Computed values

Compound & Space group & System & Method & Volume [Å³/atom] & lab value \\
\hline
cubic Nb1 V1 & Pm3̄m & - & PET-OMat-S (machine-learned potential) & 16.0 & - \\
AgAl3 & Pm-3m & - & EAM (force field) & 16.7 & - \\
trigonal Ge1 S1 Se1 & P3m1 & uniaxially strained by -1% along [0001] & PBEsol+D3 & 19.9 & - \\
Li & Im-3m & -0.75% biaxial strain in the (111) plane & PET-OMat-S (machine-learned potential) & 19.9 & unstrained Li (Im-3m): volume = 21.61 Å³/atom (293 K, diffraction) \\